Simulation summary

According to hybrid DFT (HSE06), the (100) surface plane of Hf₃Al₂ in P4₂/mnm, tetragonal (film thickness 15.0 Å) (remark: doubtful: it includes the strain energy of another functional's geometry) has a surface energy of 2.1 J/m2. At the DFT (r2SCAN) level, Cu4Hg2SnPbSe8 in Imm2 shows a volume of 25 Å³/atom. According to DFT (LDA), the (110) surface plane of InGaNAs in Pmc2₁, orthorhombic (film thickness 13.2 Å) (remark: doubtful: it includes the strain energy of another functional's geometry) has a surface energy of 0.8 J/m2. At the r²SCAN+D3(BJ) level, a sheet of SbSe2 in R-3m (2 layers) shows a density of states within about 0.2 eV of the Fermi level of 0.643 states/eV per atom. At the optPBE-vdW level, a neutral In vacancy in ordered In₀.₂₅Ga₀.₇₅As₀.₅Sb₀.₅ in C2, monoclinic (32-atom cell, chemical potentials of the pure elements) (remark: doubtful: it includes the strain energy of another functional's geometry) shows a formation energy of 1.7 eV. According to hybrid DFT (HSE06), half-Heusler TiIrAs has a calculated smallest direct gap of 1.586 eV and a hole mass (harmonic mean over directions) of 0.417 m_e. According to BEEF-vdW, UCu₂Si₂ in I4/mmm, tetragonal has a density of states within about 0.4 eV of the Fermi level of 1.087 states/eV per atom, a spin polarisation near the Fermi level of 70.60 % and a largest spin moment on one atom of 2.237 μB. When it is measured, the ordered moment is 2 μB (for U, neutron powder diffraction). At the DFT-PBEsol level, the (100) surface of Ca2Pb in Pnma (18.4 Å film) shows a mean distance to the nearest neighbour of 3.199 Å, a distance between the film's outermost nuclei of 17.83 Å and a shortest distance between two atoms of 3.102 Å.